Simulation summary

With PBEsol, we obtain for La2O7TaY (Cmcm) a mass density of 7.07 g/cm³ and a decomposition energy (negative if stable) of 73 meV atom⁻¹.
With r²SCAN, we obtain for AcMo6S8 (R-3) a mass density of 6.08 g/cm³, a decomposition energy (negative if stable) of -69 meV atom⁻¹, a cohesive energy of the solid of 5.19 eV per atom and a density of states at the Fermi level of 0.53 per eV per atom.
With r2SCAN+rVV10, we obtain for zinc metaarsenite (Pnma) an average volume per atom of 14.1 Å³/atom. When ZnAs2O4 (P21/c) is measured, the volume is 14.33 Å³/atom (diffraction).
With r2SCAN+rVV10, we obtain for the (010) facet of AsIn4P2Sb (Pc) a surface energy γ of 0.61 J/m2.
With r²SCAN, we obtain for the (100) facet of CaHf3N5Sc (C2/m) a surface energy γ of 1.60 J/m2.
With HSE06, we obtain for Mg2ZnO3 (Immm) a calculated direct gap Eg^dir of 5.40 eV.
With HSE06, we obtain for rhombohedral perovskite mercury titanate (R3c) a calculated direct gap Eg^dir of 2.86 eV, a calculated Eg^SOC of 2.80 eV, a mass density of 8.59 g/cm³ and a decomposition energy (negative if stable) of 98 meV atom⁻¹.
Calculations on the (0001) facet of Cr2S7Ta2 (P3) with r²SCAN (remark: on the Ta side of (0001), next to Ta) yield a ΔE‡_diss from CH4(g) (r²SCAN) of 0.17 eV, a r2SCAN activation energy for dissociation of adsorbed CH4 of 0.52 eV, a r²SCAN transition state energy for dissociative chemisorption of CH4 of 0.17 eV and a r2SCAN dissociative adsorption energy of CH4 (adjacent fragments) of -1.16 eV.
Calculations on magnesium aluminium oxide (Imma) with r²SCAN yield a mass density of 3.60 g/cm³, a decomposition energy (negative if stable) of 31 meV atom⁻¹ and a cohesive energy of the solid of 6.12 eV per atom. Experimentally, MgAl2O4 (Fd-3m) has a cohesive energy of 6.101 eV per atom. Experimentally, MgAl2O4 (spinel, Fd-3m) has a density of 3.58 g/cm³ (transparent ceramic).
With r²SCAN, we obtain for the (211) surface of BaSrPdTiO6 (F-43m) (remark: may be polar) a surface energy γ of 1.35 J/m2.
Calculations on HfV2C2 (R-3m) with r²SCAN yield a mass density of 8.73 g/cm³, a cohesive energy of the solid of 6.83 eV per atom and a density of states at the Fermi level of 0.347 per eV per atom.
With r²SCAN, we obtain for a H interstitial in chalcopyrite beryllium silicon nitride (I-42d) a difference in total cell magnetic moment (with minus without one interstitial H atom) of 0.96 Bohr magnetons.
Calculations on MgO6PdTe (P321) with r²SCAN yield a calculated band gap of 0.89 eV.
Calculations on B10In8O30RuZr (P1) with r²SCAN yield an incompressibility of 176 GPa.
With r²SCAN, we obtain for Ni3PtGa3Al (R3) a net magnetization of 0.00 Bohr magnetons per atom.
With r²SCAN, we obtain for AcAl8Ba3 (Pmma) a mass density of 4.39 g/cm³, a decomposition energy (negative if stable) of 43 meV atom⁻¹ and a cohesive energy of the solid of 3.49 eV per atom.
Calculations on CsNa2Sb (Pmmn) with HSE06+D3 yield an enthalpy of formation of -0.52 eV per atom.
With r²SCAN, we obtain for SSeZr4 (P4mm) an average volume per atom of 20.8 Å³/atom.
With DD-r2SCANH with spin-orbit coupling, we obtain for BiKNaS2 (Pc) a calculated band gap of 2.39 eV.
Calculations on CuMgTe2Se2O10 (P-1) with r2SCAN+U+rVV10 yield an incompressibility of 46 GPa.
With r²SCAN, we obtain for Al2Bi4N4NaZr8 (Pm) an average volume per atom of 20.0 Å³/atom.
With r²SCAN, we obtain for Cu16Ge7S32ThZn8 (P-42m) a mass density of 4.54 g/cm³, a decomposition energy (negative if stable) of 38 meV atom⁻¹ and a cohesive energy of the solid of 3.76 eV per atom.
Calculations on GaInN2 (Pna21) with r²SCAN yield a mass density of 6.62 g/cm³ and a cohesive energy of the solid of 4.05 eV per atom.
Calculations on Be4N4Th (Cmmm) with r²SCAN yield a calculated direct gap Eg^dir of 1.99 eV.
With r²SCAN, we obtain for the (211) facet of Ni5Pt4 (I4/mmm) a work function φ of 4.77 eV.
Calculations on cubic perovskite caesium magnesium fluoride with HSE06 yield a calculated band gap of 9.09 eV.
Calculations on Al2ScTa (I4/mmm) with r²SCAN yield a √⟨v_F²⟩ of 4.06 10⁵ m/s, a ħω_p,a of 4.12 eV, an ωp (E ∥ b) of 4.12 eV and an unscreened plasma frequency along c of 3.86 eV.
Calculations on Bi3S4SbSe4 (Cm) with vdW-DF-cx yield a calculated band gap of 0.76 eV.
Calculations on Sr4Sm4Ga3AlO16 (Cm) with r²SCAN yield an energy separation to the next band at the valence band maximum of 0.15 eV.
With r²SCAN, we obtain for Sr2(O2)(OH)2 (C2/m) a shear modulus of 12 GPa and a Young's modulus (Y) of 32 GPa.
Calculations on HfC (P63/mmc) with r²SCAN yield a net magnetization of 0.00 Bohr magnetons per atom.
Calculations on the (120) facet of O3RaTi (Pbcm) with r²SCAN yield a surface energy γ of 0.57 J/m2.